DFT results

## In6Sr2Si in P-3m1, #164
HSE06 hybrid DFT results
elastic constant C33: 66.85 GPa
elastic constant C44: 19.90 GPa
VRH Poisson's ratio: 0.292
longitudinal wave velocity of the polycrystalline aggregate: 3.326 km/s
isotropic aggregate VS: 1.802 km/s
θD from the mean sound velocity: 198.8 K

## Pb4MgS3Se2 in R3m, #160
HSE12 results
conduction-band effective mass: 0.87 m0

## NbFeBiSrO6 in R3, #146, (0001) biaxial strain, ε = -1.5%
DFT (PBEsol) results
volume: 13 Å^3/atom

## C8H14O4 in P1, -0.5% biaxial strain in the (010) plane
rVV10 results
unit cell dimension a: 5.557 Å
cell parameter along the b axis: 6.178 Å
length of lattice vector c: 6.471 Å
density ρ: 1.382 g/cm³
avg. NN distance rNN: 1.104 Å
shortest C–X distance (X in the first shell): 1.097 Å

## CuCsSe in Cmcm, #63
r2SCAN meta-GGA results
remark: without LO-TO splitting
highest optical phonon frequency at Γ: 331 cm-1

## Sc3PSe2 in C2/c, #15
r2SCAN meta-GGA results
density ρ: 4.494 g/cm³
avg. NN distance rNN: 2.643 Å
unit cell dimension a: 6.683 Å
cell parameter along the b axis: 11.48 Å
length of lattice vector c: 6.628 Å
conventional unit-cell parameter β: 109.8 deg

## ordered K0.75Na0.25NbO3 in Im-3m, #229
HSE06 hybrid DFT results
volume: 12 Å^3/atom

## BaAgBi in P63/mmc, +3% biaxial strain in the (11-20) plane
DFT (PBEsol) results
volume: 33 Å^3/atom
experiment: unstrained BaAgBi (P63/mmc): volume 32.39 Å³/atom (diffraction)

## GaY8Sb3Te4 in R-3m, #166
DFT (PBEsol) results
density of electronic states g(E) within roughly 0.4 eV on either side of the Fermi level: 0.333 states/eV per atom

## Ga2FeHf in Cmcm, #63
r2SCAN meta-GGA results
volume: 15 Å^3/atom
experiment: Ga2FeHf (Pnma): volume 15.50 Å³/atom (diffraction)

## BiSc2LiO6 in R3, #146
HSE06 hybrid DFT results
unit cell dimension a: 5.355 Å
length of lattice vector c: 14.37 Å
density ρ: 5.609 g/cm³
avg. NN distance rNN: 2.060 Å
shortest Li–X distance (X in the first shell): 2.092 Å
longest Li–neighbour distance in the first coordination sphere: 2.092 Å

## ZnCuAgSiTe4 in I-4, #82
CAM-B3LYP results
computed direct gap Eg,dir: 3.357 eV

## Rh3IrZr2 in R-3m, #166
PET-OMat-S (machine-learned potential) results
volume: 17 Å^3/atom

## auric chloride (AuCl3) in P2_1/c, #14, P = 8 GPa
GW (G₀W₀@r2SCAN) results
computed band gap Eg: 2.5 eV

## AgCu7O4 in C2/m
rSCAN results
conduction-band effective mass: 2.12 m0

## ScLa2Te in R-3m, #166
DFT (PBEsol) results
bulk modulus K: 40 GPa